First-principles data

Q: What does the Bethe-Salpeter equation (on r²SCAN's bands) give for RbAlS3 [Cc]?
A: The Eb^BSE (lowest singlet exciton) is 1.816 eV, the energy of the first non-dark singlet exciton relative to the lowest singlet is 0.000 meV and the exciton singlet–triplet splitting is 651.8 meV.

Task: estimate the HSE06 result for Ca14HgCdO16 [P4/mmm].
Answer: calculated energy band gap 2.78 eV

Experiment gives Mg3CdTe4 (alloy, F-43m) a band gap of 2.8 eV (film).
Q: What does G0W0 with spin-orbit coupling give for Mg3CdTe4 [P-43m]?
A: The calculated energy band gap is 3.14 eV.

Task: estimate the HSE06 result for K16Na16ZrO3(TeO3)15 [P3].
Answer: calculated fundamental gap including spin–orbit effects 4.17 eV

Task: estimate the r²SCAN result for Fe7PtN2 [Fm-3m].
Answer: total magnetic moment per atom 1.95 Bohr magnetons per atom

Q: What does r²SCAN+rVV10 give for K2Cu2GeSe4 [Ibam]?
A: The ρ is 4.58 g/cm³, the formation energy with respect to competing phases is 13 meV/atom and the energy of cohesion is 3.50 eV per atom.

Q: What does r²SCAN+rVV10 give for Pd6AgHg5 [P2/m]?
A: The rigidity modulus is 42 GPa and the Young's modulus is 115 GPa.

Task: estimate the r²SCAN+rVV10 result for La2I2Cl [R-3m].
Answer: incompressibility 25 GPa

Task: estimate the r²SCAN+U+rVV10 result for the (121) surface of Sr2CuTeO6 [I4/m] (remark: may be polar).
Answer: surface energy σ 1.54 J m-2

Task: estimate the r²SCAN result for a neutral O monovacancy in pyrochlore Mn2Sc2O7.
Answer: vacancy-induced Δμ_tot 2 μ_B

Task: estimate the r²SCAN result for tau-Zr2Co21B6 (remark: the magnetic order is undecided).
Answer: maximum local magnetic moment 2.14 μ_B, spontaneous magnetization 1.10 T and absolute DOS spin polarization at EF 61 %

Q: What does r²SCAN give for Ba2GeO4 [Pna21]?
A: The rigidity modulus is 31 GPa and the Young's modulus is 81 GPa.